Computed values

With HSEsol, we obtain for tetragonal HfAlNaO4 (space group No. 82) a mean electron effective mass of 0.54 electron masses.
With DFT (r2SCAN), we obtain for orthorhombic Al2PdPt2Zr3Mg (space group No. 38) a density of 8.656 g/cm³ and a mean distance to the nearest neighbour of 2.683 Å.
Calculations on Zn4S2SeTe (space group Amm2) with DFT (r2SCAN) yield a hole mass (harmonic mean over directions) of 0.313 m_e.
With GAM, we obtain for rhombohedral Y2SeS (space group No. 160) a computed band gap of 0.00 eV.
With MACE-MPA-0 (machine-learned potential), we obtain for orthorhombic HfGeO4 (hafnium germanate) (space group No. 31) a lowest optical phonon at the zone centre (negative if imaginary) of -101.5 cm⁻¹.
Calculations on trigonal In3AlAs2Bi2 (space group No. 156) with PET-OMat-S (machine-learned potential) yield an elastic constant C44 of 15.77 GPa, a Poisson's ratio (Hill average) of 0.328, a longitudinal speed of sound in a polycrystal of 3.132 km/s, a transverse speed of sound in a polycrystal of 1.584 km/s and an elastic Debye temperature of 164.8 K.
Calculations on orthorhombic Y2Sc3N5 (space group No. 71) with PET-OMAD-S (machine-learned potential) (remark: without LO-TO splitting) yield a highest zone-center phonon frequency of 624 cm⁻¹.
With DFT (PBEsol), we obtain for Pb2ZnSeS2 (space group C2/c) a lowest optical phonon at the zone centre (negative if imaginary) of -121.9 cm⁻¹.
Calculations on tetragonal MnScAsO (space group No. 129) ((001) in-plane biaxial strain of +1%, no out-of-plane cell relaxation) with CHGNet 0.3.0 (machine-learned potential) yield a lowest optical phonon at the zone centre (negative if imaginary) of -46.30 cm⁻¹.
Calculations on In2Ga3N5 (space group I-4m2) (at 2 GPa) with hybrid DFT (HSE06) yield a computed smallest direct gap of 1.613 eV. As measured, In2Ga3N5 (alloy, P63mc) has a band gap of 2.05 eV (film, optical transmission).
Calculations on Al8P7As (space group P3m1) with DFT (PBEsol) yield a lowest optical phonon at the zone centre (negative if imaginary) of 43.55 cm⁻¹, a mean electronic relative permittivity of 8.523, a mean lattice thermal conductivity at 300 K of 41.06 W/(m K), a lattice thermal conductivity across the c axis at 300 K of 49.30 W/(m K), a lattice thermal conductivity along the c axis at 300 K of 24.58 W/(m K) and a mean lattice thermal conductivity at 300 K with a single isotope of each element of 41.06 W/(m K).
Calculations on tetragonal CaCsP (space group No. 129) (-0.5% biaxial strain parallel to (001)) with DFT (r2SCAN) yield a volume of 34.7 Å³ per atom.